First-principles data

MACE-MPA-0 (machine-learned potential) predicts that NaLiCu2Se2 (P4mm) (+3% uniaxial strain along [001]) (remark: without LO-TO splitting) has a highest phonon wavenumber at q = 0 (without LO–TO splitting) of 229 cm⁻¹. GFN1-xTB (tight binding) gives WMo3S5Se3 (Pm) (+2.25% shear strain between [010] and [001]) (remark: doubtful: it relaxed to a cell whose proportions differ from the given one's by over 8%; without LO-TO splitting) a highest phonon wavenumber at q = 0 (without LO–TO splitting) of 404 cm⁻¹. MACE-MPA-0 (machine-learned potential) gives Pb2GaNbO6 (P4/mmm) (remark: without LO-TO splitting) a highest phonon wavenumber at q = 0 (without LO–TO splitting) of 672 cm⁻¹. PBEsol gives As2Sn2O7 (Fd-3m) (remark: without LO-TO splitting) a highest phonon wavenumber at q = 0 (without LO–TO splitting) of 742 cm⁻¹. MACE-MPA-0 (machine-learned potential) predicts that scandium niobate (ScNbO4) (P21) (remark: without LO-TO splitting) has a highest phonon wavenumber at q = 0 (without LO–TO splitting) of 744 cm⁻¹. PBE+D3(BJ) gives ordered W0.5Mo0.5S2 (P-6m2) (+1.5% biaxial strain in the (0001) plane) (remark: without LO-TO splitting) a highest phonon wavenumber at q = 0 (without LO–TO splitting) of 460 cm⁻¹. PBE predicts that Ba3ZrSn2O9 (P4/mmm) (+2.4% biaxial strain in the (001) plane) (remark: without LO-TO splitting) has a highest phonon wavenumber at q = 0 (without LO–TO splitting) of 713 cm⁻¹. PET-OMat-S+D3(BJ) (machine-learned potential) predicts that InB3N4 (Imm2) (remark: without LO-TO splitting) has a highest phonon wavenumber at q = 0 (without LO–TO splitting) of 1610 cm⁻¹. PET-OMat-S (machine-learned potential) predicts that TiSiC2 (P3m1) (remark: without LO-TO splitting) has a highest phonon wavenumber at q = 0 (without LO–TO splitting) of 728 cm⁻¹. rigid-ion Morse (force field) predicts that BST50 (BaSrTi2O6) (Cm) (+2% biaxial strain in the (001) plane, other dimensions held) (remark: doubtful; without LO-TO splitting) has a highest phonon wavenumber at q = 0 (without LO–TO splitting) of 680 cm⁻¹. MACE-MPA-0 (machine-learned potential) gives Ba2SiNbS6 (P-3m1) (remark: without LO-TO splitting) a highest phonon wavenumber at q = 0 (without LO–TO splitting) of 354 cm⁻¹. MACE-MPA-0 (machine-learned potential) gives In4Ga3BN8 (Pm) (remark: without LO-TO splitting) a highest phonon wavenumber at q = 0 (without LO–TO splitting) of 903 cm⁻¹. LDA gives NaMgP (P63mc) (+1.5% biaxial strain in the (0001) plane) (remark: without LO-TO splitting) a highest phonon wavenumber at q = 0 (without LO–TO splitting) of 352 cm⁻¹. PBE predicts that cubic CsO4Cl (+1.6% biaxial strain in the (001) plane) (remark: without LO-TO splitting) has a highest phonon wavenumber at q = 0 (without LO–TO splitting) of 1013 cm⁻¹. PBE predicts that K4SbNbO6 (P3) (remark: without LO-TO splitting) has a highest phonon wavenumber at q = 0 (without LO–TO splitting) of 777 cm⁻¹. EAM (force field) predicts that Fe7Ni (C2/m) (remark: without LO-TO splitting) has a highest phonon wavenumber at q = 0 (without LO–TO splitting) of 369 cm⁻¹. PBEsol gives PbZr3O4F6 (Fm-3m) (remark: without LO-TO splitting) a highest phonon wavenumber at q = 0 (without LO–TO splitting) of 652 cm⁻¹. MEAM (force field) predicts that Ni2Fe3 (Immm) (remark: without LO-TO splitting) has a highest phonon wavenumber at q = 0 (without LO–TO splitting) of 269 cm⁻¹. PBE gives ordered Mg2Si0.5Ge0.5 (P4/mmm) (-1.5% uniaxial strain along [100]) (remark: without LO-TO splitting) a highest phonon wavenumber at q = 0 (without LO–TO splitting) of 316 cm⁻¹. PBE gives cubic perovskite barium zirconate (at 12 GPa) (remark: without LO-TO splitting) a highest phonon wavenumber at q = 0 (without LO–TO splitting) of 558 cm⁻¹. Experiment gives BaZrO3 (cubic perovskite, Pm-3m) at ambient pressure a highest zone-centre phonon of 520 cm⁻¹ (ceramic, IR spectroscopy). r²SCAN+rVV10 gives Sc2Ge2Se5 (P-3m1) (remark: without LO-TO splitting) a highest phonon wavenumber at q = 0 (without LO–TO splitting) of 286 cm⁻¹. PBEsol gives In6P2AsSb3 (Pmm2) (remark: without LO-TO splitting) a highest phonon wavenumber at q = 0 (without LO–TO splitting) of 288 cm⁻¹. PBE gives AlSb (F-43m) (-3.6% biaxial strain in the (001) plane) (remark: without LO-TO splitting) a highest phonon wavenumber at q = 0 (without LO–TO splitting) of 322 cm⁻¹. In the lab, unstrained AlSb (F-43m) shows a highest zone-centre phonon of 319 cm⁻¹ (infrared reststrahlen reflectivity). PET-OMat-S (machine-learned potential) predicts that ordered AlAs0.75Sb0.25 (Amm2) (remark: without LO-TO splitting) has a highest phonon wavenumber at q = 0 (without LO–TO splitting) of 364 cm⁻¹.